[hybrid DFT (HSE06)] HoPO4 (I41/amd): effective isotropic shear modulus μ = 68.6 GPa, isotropic modulus of elasticity E = 179 GPa, orientation-averaged Poisson's ratio = 0.303, elastic stiffness constant C11 = 278 GPa, elastic stiffness constant C12 = 30.2 GPa, elastic stiffness constant C13 = 101 GPa [lab value: Young's modulus 170 GPa (polycrystal, 98% dense), Poisson's ratio 0.299 (polycrystal, 98% dense)]
[DFT-LDA] Fe3Al2Si3O12 garnet: volume per atom = 9.2 Å^3/atom [lab value: volume 9.54 Å³/atom (100 K, diffraction)]
[optB88-vdW] perovskite potassium trifluorocuprate(II) (I4/mcm, tetragonal): spin moment at the Cu site = 0.59 Bohr magnetons [lab value: ordered moment 0.48 μB (polytype a, for Cu)]
[optB86b-vdW] dipotassium magnesium dicarbonate (R-3m, rhombohedral): compression modulus = 63 GPa [lab value: bulk modulus 57 GPa (single crystal, synchrotron single-crystal XRD in a diamond-anvil cell)]
[RPBE] Cs3Bi2I6Cl3 (P-3m1, trigonal) (remark: it relaxed far from the starting structure): lattice parameter a = 8.716 angstrom, c-axis lattice parameter = 11.200 angstrom [lab value: a = 8.244, c = 10.034 Å (trigonal layered <111> halide perovskite, 300 K, synchrotron powder XRD refinement)]
[DFT-LDA] CsMnBr3 (P63/mmc): calculated VBM–CBM gap = 1.49 eV
[DFT (PBEsol)] wurtzite-stannite Cu2CdGeS4 (Pmn21): calculated smallest direct gap = 0.43 eV [lab value: band gap 2.05 eV (orthorhombic wurtzite-like, quoted from earlier experiment)]
[r2SCAN+D4] spinel nickel(II) chromite (Fd-3m, cubic): volume per atom = 10.2 Å^3/atom [lab value: volume 10.24 Å³/atom (302 K, diffraction)]
[DFT (PBE)] Sr2SnSe5 (P21212, orthorhombic): lattice parameter a = 12.234 angstrom, lattice parameter b = 16.798 angstrom, c-axis lattice parameter = 8.738 angstrom [lab value: a = 12.028, b = 16.541, c = 8.611 Å (293 K, diffraction, on the paper's own axes)]
[DFT (PBEsol)] La4FeSb2S10 (Pbcm, orthorhombic): volume per atom = 21.4 Å^3/atom [lab value: volume 22.43 Å³/atom (293 K, diffraction)]
[rev-vdW-DF2] luberoite (Pt5Se4): volume per atom = 18.9 Å^3/atom [lab value: volume 18.35 Å³/atom (diffraction)]
[HSEsol] dolerophanite (copper(II) oxysulfate): formation energy per atom = -1.15 eV atom⁻¹ [lab value: formation enthalpy -917 kJ/mol (powder, 298.15 K, HCl solution calorimetry)]
[DD-RSH-CAM with spin-orbit coupling] K2Au2SnS4 (P-1), on the r2SCAN+rVV10 structure: calculated smallest direct gap = 3.64 eV
[PBE0] zirconium silicon sulfide (P4/nmm, tetragonal) (remark: the same as without the splitting, since it is a metal in PBE0): highest Γ phonon frequency (with NAC) = 348 cm-1
[hybrid DFT (HSE06)] SrBi2O6 (P-31m, trigonal), using the r²SCAN-relaxed structure: calculated VBM–CBM gap = 2.77 eV [lab value: optical gap 2.0 eV (diffuse reflectance)]
[PBEsol, at 300 K with vibrations, on the crystal relaxed again in that] hexagonal lutetium manganite (P63cm, hexagonal): volume per atom = 11.8 Å^3/atom [lab value: volume 12.04 Å³/atom (diffraction)]
[HSEsol] GdAlO3 perovskite (Pnma): static εr = 17.8 [lab value: static permittivity 14.7 (orthorhombic perovskite, ceramic, 298 K, microwave (X-band), sintered up to 97% dense, post-resonator method)]
[hybrid DFT (HSE06)] lanthanum(III) phosphate (P21/c, monoclinic): calculated smallest direct gap = 7.57 eV [lab value: band gap 8.7 eV]
[HSE06+D3] rubidium metaborate (R-3c, rhombohedral): formation energy per atom = -2.41 eV atom⁻¹ [lab value: formation enthalpy -971 kJ/mol (298 K)]
[r2SCAN0] disodium peroxide (P-62m, hexagonal): lattice parameter a = 6.106 angstrom, c-axis lattice parameter = 4.407 angstrom [lab value: a = 6.22, c = 4.47 Å]
[BEEF-vdW] YAB (YAl3(BO3)4) (R32): volume per atom = 9.3 Å^3/atom [lab value: volume 9.03 Å³/atom (diffraction)]
[r2SCAN+D4] δ-Er2S3 (P21/m) (remark: 4f levels left out): calculated VBM–CBM gap = 1.78 eV [lab value: band gap 2.58 eV (monoclinic, single crystal)]
[PBE0] copper iron disulfide (I-42d, tetragonal): T_Debye = 318 K [lab value: Debye temperature 294 K (chalcopyrite)]
[BLYP] orthorhombic GeS (Pnma) (remark: it relaxed far from the starting structure): clamped-ion dielectric permittivity ε(∞) = 3.56 [lab value: electronic permittivity 14.8 (along c)]